Within PBE, a (010)-oriented surface of arsenopyrite FeAsS (8.4-Å-thick slab) (remark: doubtful) is found to have a work function of 4.73 eV.

Within PBEsol, the (100) surface of TiNbSi4 [Pmma] (3.6 Å film) is found to have a work function of 4.43 eV.

Within r2SCAN, a (110)-oriented surface of MoW4 [C2/m, no. 12] (12.7-Å-thick slab) is found to have a work function of 4.44 eV.

A slab cut parallel to the (100) plane of Ag3Pd (approximately 10 Å thick, with Ni on the outermost Pd sites) was studied in r2SCAN, where its work function equals 4.37 eV.

Within RPBE, a (001)-oriented surface of FeB-type TiSi (7.4-Å-thick slab) is found to have a work function of 3.66 eV.

The (001) surface of ScInN2 [I41/amd] (4.5 Å film) was studied in LDA, where its work function equals 4.21 eV.

A nanosheet of GeBiSbTe4 [R3m, no. 160] (2-layer) was studied in optB88-vdW (remark: doubtful), where its work function equals 4.47 eV.

Within r2SCAN, the (001) surface of Hf2TiC3 [Immm] (4.8 Å film) is found to have a work function of 3.48 eV.

A (11-20)-oriented surface of WTaCO [P3m1, no. 156] (4.5-Å-thick slab) was studied in PBE, where its work function equals 4.38 eV.

A (11-20)-oriented surface of Nb2CN [R-3m, no. 166] (9.5-Å-thick slab) was studied in PBE, where its work function equals 3.68 eV.

A sheet of 1T-CrTe2 [P-3m1] (1 layer) was studied in vdW-DF-C09, where its work function equals 5.20 eV.

A nanosheet of TaTe2 [R-3m, no. 166] (number of layers: 1) was studied in PBE, where its work function equals 4.34 eV.

Within PW91+SOC, a (110)-oriented surface of MoPt2-type Pt2V (8.9-Å-thick slab) is found to have a work function of 5.17 eV.

A slab cut parallel to the (111) plane of ZnLi (film thickness ~11 Å) was studied in PBEsol+D3(BJ), where its work function equals 2.84 eV.

A sheet of WTe2 [Pmn21] (2 layers) was studied in LDA, where its work function equals 4.56 eV. In the lab, WTe2 (Pmn21) shows a work function of 4.9 eV ((001) face, laser ARPES).

A nanosheet of Janus PtSSe [P3m1, no. 156] (5-layer) was studied in PBE+D3(BJ) (remark: doubtful), where its work function equals 5.63 eV.

Within PBE, a (001)-oriented surface of Ta2HfSi6 [C222, no. 21] (6.6-Å-thick slab) is found to have a work function of 4.11 eV.

Within PBE, the (110) surface of L10 NiZn [P4/mmm] (5.8 Å film) is found to have a work function of 4.49 eV.

Within PBEsol, a (100)-oriented surface of D022 Al3V (9.4-Å-thick slab) is found to have a work function of 4.47 eV.

Within PBEsol, a (110)-oriented surface of Ti2HfN3 [I4/mmm, no. 139] (8.7-Å-thick slab) is found to have a work function of 2.54 eV.

Within r2SCAN, a (010)-oriented surface of NiPtTi2Si2 [Pmc21, no. 26] (7.2-Å-thick slab) is found to have a work function of 4.26 eV.

A (010)-oriented surface of FeMnB2 [Pmc21, no. 26] (4.0-Å-thick slab) was studied in PBEsol, where its work function equals 5.00 eV.

A (0001)-oriented surface of Bi3Pt2Sb [R-3, no. 148] (11.9-Å-thick slab) was studied in PBE, where its work function equals 4.08 eV.

A (110)-oriented surface of FeMnV2 [P4/mmm, no. 123] (8.0-Å-thick slab) was studied in BLYP, where its work function equals 3.93 eV.

Within PBE, a (11-20)-oriented surface of NbTiC [P3m1, no. 156] (4.6-Å-thick slab) is found to have a work function of 3.47 eV.

A (11-20)-oriented surface of AlB2-type HfB2 [P6/mmm, no. 191] (7.8-Å-thick slab) was studied in vdW-DF, where its work function equals 4.13 eV. In experiments on HfB2 (P6/mmm), the work function is 3.6 eV (298 K).

A (001)-oriented surface of Sn4Pt [Ccce, no. 68] (6.5-Å-thick slab) was studied in PBE, where its work function equals 4.10 eV. In experiments on Sn4Pt (orthorhombic Sn4Pt, Ccce), the work function is 4.7 eV (film, (010) face, photoemission secondary electron cut-off).

Within PBE, a (110)-oriented surface of AlCuCo [F-43m, no. 216] (3.9-Å-thick slab) is found to have a work function of 4.29 eV.

Within PBEsol, a (110)-oriented surface of PdNiSi [F-43m, no. 216] (5.9-Å-thick slab) is found to have a work function of 4.76 eV.

Within WC, the (111) surface of TiGa3 [Pm-3m] (4.5 Å film) is found to have a work function of 4.36 eV.

A (010)-oriented surface of Nb2AsP [Imm2, no. 44] (11.9-Å-thick slab) was studied in WC, where its work function equals 4.35 eV.

Within r2SCAN, a nanosheet of MnPTe3 is found to have a work function of 4.75 eV.